Computed values

AgCu2Sn in Pm, +1.2% uniaxial strain along [001]
functional: r²SCAN
cell parameter a: 4.822 angstrom
unit-cell edge length b: 4.392 angstrom
unit-cell parameter c: 5.982 angstrom
mass density: 9.271 g/cm^3
mean NN distance: 2.674 angstrom
shortest center-to-vertex distance in the Cu coordination polyhedron: 2.624 angstrom

Zn2As2O7 in C2/m, +2% biaxial strain in the (010) plane
functional: HSE06@PBE
calculated minimum direct band gap: 4.347 eV

YAl3N4 in Pmmm
functional: PBEsol
calculated band gap Eg: 1.54 eV

VPtS2Se2 in P-3m1, +1.6% biaxial strain in the (0001) plane, other dimensions held
functional: PBE+D3(BJ)
mean NN distance: 2.453 angstrom
shortest center-to-vertex distance in the V coordination polyhedron: 2.429 angstrom
maximum distance from V to its first-shell neighbors: 2.526 angstrom

wurtzite beryllium monoxide, -0.5% biaxial strain in the (0001) plane
functional: PBEsol
cell parameter a: 2.683 angstrom
unit-cell parameter c: 4.386 angstrom
mass density: 3.039 g/cm^3
mean NN distance: 1.640 angstrom
shortest center-to-vertex distance in the Be coordination polyhedron: 1.640 angstrom
maximum distance from Be to its first-shell neighbors: 1.653 angstrom
experiment: unstrained BeO (hexagonal, P63mc): a = 2.69, c = 4.37 Å; unstrained BeO (α, P63mc): density = 3.01 g/cm³

Ga3Te4 in Fd-3m
functional: r²SCAN
mean atomic volume: 28.8 Å3/atom

Ag2PdSn in P3m1
functional: PBEsol
mean atomic volume: 17.9 Å3/atom

α-CsCl in Pm-3m, +0.5% biaxial strain in the (111) plane
functional: SevenNet-0 (machine-learned potential)
mean atomic volume: 37.4 Å3/atom
experiment: unstrained CsCl (Pm-3m): volume = 34.84 Å³/atom (diffraction)

RbBaI3 in Pnma
functional: PBE
formation energy per atom: -1.88 eV atom⁻¹

Nb3AsP2 in Cm, Cm order with 50% unlike pairs
functional: PBEsol
mean atomic volume: 16.1 Å3/atom

CuIn2SnO6 in P-6m2, at 5 GPa
functional: r2SCAN+rVV10
net spin moment: 0.12 μ_B/atom

ordered Hf0.5Zr0.5Se2, nanosheet, +3% uniaxial strain along a shortest lattice vector
functional: HSE06
conduction band minimum below the vacuum level: 4.89 eV

BeMg3Hg3Se7 in R3m, on the lattice of BeMg3Hg3S7
functional: PBEsol+D3(BJ)
orientationally averaged effective hole mass (harmonic average): 0.225 m0

Co3TlN in Pm-3m, spins ferromagnetic
functional: vdW-DF
mean atomic volume: 12.4 Å3/atom

InGa2AlO6 in R3
functional: PBE+D3(BJ)
conduction-band effective mass: 0.24 m0

A15 triniobium aluminide, +1% biaxial strain in the (110) plane
functional: PET-OMat-S (machine-learned potential)
mean atomic volume: 17.8 Å3/atom

CdI2-type hafnium(IV) sulfide
functional: LDA
calculated band gap Eg: 0.71 eV
experiment: band gap = 2.06 eV (20 K, transmittance and thermoreflectance)

AgInClBr in Amm2
functional: HSE06@PBE
calculated band gap Eg: 1.77 eV

Ru4Pt2NiAl7 in P4mm, at 8 GPa
functional: r²SCAN
calculated band gap Eg: 0.00 eV

AuGaSe2 in P3m1
functional: SevenNet-l3i5 (machine-learned potential)
second-order elastic constant C44: 6.32 GPa

Sr2CaF6 in Immm, +3.6% biaxial strain in the (001) plane
functional: PBEsol
calculated minimum direct band gap: 6.787 eV

CuRu2P2I2 in F-43m
functional: MACE-MPA-0 (machine-learned potential)
softest optical mode frequency at q = 0 (negative if unstable): 46.22 cm^-1

AgNiSi2O6 in C2/c
functional: PBE+U
cell parameter a: 9.952 angstrom
unit-cell edge length b: 9.151 angstrom
unit-cell parameter c: 5.387 angstrom
conventional unit cell angle β: 110.0 deg

GdGa2AlO6 in Cm
functional: PBEsol
remark: doubtful
orientationally averaged effective hole mass (harmonic average): 2.268 m0

ordered W0.25Mo0.75Se2 in P-6m2, +3% shear strain between [0001] and [11-20]
functional: r2SCAN+D3(BJ)
strain energy per atom: 0.938 meV atom⁻¹
shearing stress: 0.469 GPa

ordered ZnS0.75Se0.25 in Pm
functional: PBEsol
mass density: 4.530 g/cm^3
mean NN distance: 2.332 angstrom
cell parameter a: 6.292 angstrom
unit-cell edge length b: 3.832 angstrom
unit-cell parameter c: 6.639 angstrom
conventional unit cell angle β: 90.02 deg

Cs3KAg2Sb2 in Pm, -3% biaxial strain in the (001) plane
functional: PBE
mean atomic volume: 41.1 Å3/atom

Ba3Co2O5 in Immm
functional: PBE+U
cell parameter a: 3.819 angstrom
unit-cell edge length b: 4.239 angstrom
unit-cell parameter c: 20.84 angstrom

Li2PdH4 in I4/mmm
functional: r²SCAN
mean atomic volume: 9.4 Å3/atom

MnFeW2O8 in C2/m
functional: PBE+U
cell parameter a: 10.64 angstrom
unit-cell edge length b: 9.645 angstrom
unit-cell parameter c: 7.335 angstrom
conventional unit cell angle β: 106.6 deg

In2NP in R3m, -1% biaxial strain in the (0001) plane
functional: PBE
out-of-plane strain ε⊥ for the (0001) orientation: 0.586 %

Rb4SnS4 in P-43m, on the lattice of Cs4SnS4
functional: PET-MAD-S 1.6 (machine-learned potential)
longitudinal sound velocity vl (polycrystalline): 2.475 km/s
speed of sound (shear waves, polycrystal): 1.696 km/s
Debye temperature derived from elastic moduli: 163.2 K